First-principles data

Formula & Space group & System & Functional & Volume per atom [Å³ per atom] & measured \\
\hline
CaRb$_{2}$S$_{4}$Zn$_{2}$ & C2/m, no. 12 & - & SevenNet-0 (machine-learned potential) & 26 & - \\
Ni3Ge4 & R-3m & - & SevenNet-l3i5 (machine-learned potential) & 15 & - \\
MoCoNi2Si5 & Imm2 & +2% biaxial strain in the (100) plane & r²SCAN & 14 & - \\
CsH & Pm$\bar{3}$m, no. 221 & - & LDA & 24 & CsH (Fm-3m): volume 32.40 Å³/atom (diffraction) \\
Sn4FeAl2O & P-3m1, trigonal & - & r²SCAN & 19 & - \\
Se$_{4}$Ta$_{5}$ & I4/m, no. 87 & - & LDA & 18 & - \\
Co$_{2}$Mo$_{3}$NiSi$_{3}$ & P3m1, no. 156 & -1% uniaxial strain parallel to [1$\bar{1}$00] & r2SCAN+rVV10 & 14 & - \\
Ba$_{2}$BiN$_{4}$V & P4mm, no. 99 & P = 8 GPa & r²SCAN & 17 & - \\